Computed values

Compound, Symmetry, Method, Calculated band gap [eV], experimental value
PaPu₂O₈, "P1, triclinic", HSE, 2.36, -
manganese metastannate, "R3̄c, rhombohedral", HSE, 2.51, -
AgCrSe2, R3m, GW (G₀W₀@r2SCAN), 1.41, "band gap 0.5 eV (ordered layered phase, single crystal, optical conductivity from reflectivity)"
Sc₅As₃, "P6₃/mcm, hexagonal", r²SCAN, 0.00, -
BaGa₂Te₂S₂, "Cccm, orthorhombic", r2SCAN+rVV10, 1.59, -
C₁₈H₁₄FNO₃S, "P1̄, triclinic", r2SCAN+rVV10, 3.42, -
ordered GeSe₀.₅S₀.₅, "R3m, rhombohedral", HSE, 0.69, "GeSe0.5S0.5 (alloy, Pnma): band gap 1.28 eV (optical absorption)"
CrNbI₆, "Cm, monoclinic", HSE, 0.78, -
RbYSiO₄, "P2₁/m, monoclinic", r²SCAN, 5.31, -
arsenic(V) oxide, "P4₁2₁2, tetragonal", GW (G₀W₀@r2SCAN), 4.63, -
C₈H₆O₂N₂S₄, "P1̄, triclinic", HSE, 1.80, -
BiTi₄S₈, "F4̄3m, cubic", HSE, 0.91, -